DFT results

According to r2SCAN+D3(BJ), Zr3VC3N (space group #160) has a density of states within about 0.2 eV of the Fermi level of 0.212 states/eV per atom.
At the PET-OMat-S (machine-learned potential) level, Fe2Ir4Ni3 (space group C2/m) (remark: not the ground state; without LO-TO splitting) shows a highest zone-center phonon of 243 cm-1.
At the PBEsol level, PbGe3 (space group #115) (+1% biaxial strain in the (110) plane, other dimensions held) shows a density of states within about 0.2 eV of the Fermi level of 0.131 states/eV per atom, an energy relative to the unstrained cell of 1.945 meV/atom and a mean in-plane stress, positive in tension of 1.121 GPa.
According to PBEsol, Ge5SnSe4Te2 (space group #25) has a density of states within about 0.4 eV of the Fermi level of 0.339 states/eV per atom.
According to MS-B86bl, FeCo2Ni9 (space group #123) (at 4 GPa) has a magnetic moment of 1.11 μB/atom.
At the optPBE-vdW level, ScNbBi (space group #139) (on the lattice of ScZrBi) shows a density of states within about 0.2 eV of the Fermi level of 0.826 states/eV per atom.
According to PBEsol, higher manganese silicide Mn4Si7 (+1.6% uniaxial strain along [001], other dimensions held) (remark: doubtful: the result may have an error that comes from the set-up or the analysis) has an electron effective mass of 2.77 m_e.
At the PET-OMat-S (machine-learned potential) level, Ta8Pb (space group I4/mmm) shows a volume of 19.0 Å³/atom.
According to r²SCAN, Ti3Pt2NiSi3 (space group P3m1) (+1% uniaxial strain along [11-20]) has a lattice constant a of 4.079 Å, a lattice constant c of 9.978 Å, a density of 7.764 g/cm³, a mean distance to the nearest neighbour of 2.456 Å, a shortest distance from Ni to its first shell of neighbours of 2.377 Å and a longest distance from Ni to its first shell of neighbours of 2.488 Å.
According to PET-OMAD-S+D3(BJ) (machine-learned potential), C8H6O4 (space group #2) (at 1 GPa) has a lowest optical phonon at the zone centre (negative if imaginary) of 73.37 cm⁻¹.
At the r²SCAN level, ordered Hf0.5Zr0.5Mo2O8 (space group #5) (at 20 GPa) shows a lattice constant a of 11.34 Å, a lattice constant b of 7.200 Å, a lattice constant c of 7.135 Å, a density of 6.161 g/cm³, a mean distance to the nearest neighbour of 1.804 Å and a shortest distance from Hf to its first shell of neighbours of 2.053 Å.
At the WC level, Ta4Pt3 (space group #191) shows a density of states within about 0.2 eV of the Fermi level of 0.597 states/eV per atom.
At the PBEsol level, TaV3Ir2Co4 (space group #26) shows a density of states within about 0.4 eV of the Fermi level of 0.962 states/eV per atom.
At the rMS-RPBEl level, Mo2As2P (space group #8) (remark: doubtful: it includes the strain energy of another functional's geometry) shows a formation energy of -0.30 eV/atom.
At the PBEsol level, Ba2MgF6 (space group #139) shows a calculated smallest direct gap of 6.977 eV.
At the LDA level, Ni3Sn4 (space group P-3m1) (on the lattice of Ge3Sn4) shows a calculated band gap of 0.00 eV. When unstrained Ni3Sn4 (C2/m) is measured, the band gap is 0 eV (metallic, no gap).
According to PBEsol+DMFT, Mo2Ag2CoAl3 (space group #99) has a largest lasting moment of a d shell in the paramagnet of 0.743 μB, a largest instantaneous moment of a d shell of 1.852 μB and a mass enhancement of the quasiparticles of 1.594.
According to HSE06, Pb5MgSe6 (space group #12) has a mean distance from the Mg site to its 6 nearest neighbours of 2.837 Å.
According to r2SCAN+D3(BJ), In5SbS4Te5 (space group #156) has a density of states within about 0.4 eV of the Fermi level of 0.186 states/eV per atom.
At the TPSSh level, β-Li3PO4 (-2% uniaxial strain along [100]) shows a calculated smallest direct gap of 7.422 eV. When unstrained Li3PO4 (Pnma) is measured, the optical gap is 8.37 eV (single crystal, 78 K, optical absorption edge at K = 100 cm-1).
According to PET-OMat-S (machine-learned potential), ordered SnS0.4Se0.4Te0.2 (space group #12) has a lowest optical phonon at the zone centre (negative if imaginary) of -86.30 cm⁻¹.
At the r²SCAN level, Sc4Ag2ZnAl (space group R-3m) shows a volume of 19.6 Å³/atom.
According to PET-OMAD-S (machine-learned potential), NbZr2Ru4Ge2Si2 (space group Immm) (remark: without LO-TO splitting) has a highest zone-center phonon of 439 cm-1.
At the rev-vdW-DF2 level, H4GeNCl3 (space group #146) shows a bulk modulus of 11 GPa.
According to B3PW91, GaAlSTeSe (space group #1) (-1.5% biaxial strain in the (100) plane) has a calculated band gap of 3.19 eV.
At the PBEsol level, MoGeO4 (space group P-421m) shows a density of states within about 0.4 eV of the Fermi level of 0.368 states/eV per atom, a spin polarisation near the Fermi level of 14.08 % and a largest spin moment on one atom of 1.158 μB.
At the PBEsol level, CrB-type NbB (+2% uniaxial strain along [100]) shows a volume of 11.3 Å³/atom. As measured, unstrained NbB (Cmcm) has a volume of 11.39 Å³/atom (diffraction).
At the HSE06 level, Pd4CoNiIn6 (space group #139) shows a formation energy of -0.53 eV/atom.
According to PBEsol, MgCu5Sn (space group #123) (on the lattice of MgPt5Sn) has a reflectance at 589 nm of 79.29 %, a refractive index at 589 nm of 1.092, an extinction coefficient at 589 nm of 4.089, a refractive index at 193 nm of 0.653 and an extinction coefficient at 193 nm of 1.591.
At the rVV10 level, C5H5BrClN (space group #29) (at 2 GPa) shows a calculated band gap of 2.59 eV.
At the PBEsol level, SrCu2GeSe4 (space group P3221) shows an electron effective mass of 0.08 m_e.
At the SOGGA level, Co4NiCu3 (space group #166) shows a density of states within about 0.2 eV of the Fermi level of 1.056 states/eV per atom, a spin polarisation near the Fermi level of -71.41 % and a largest spin moment on one atom of 1.626 μB.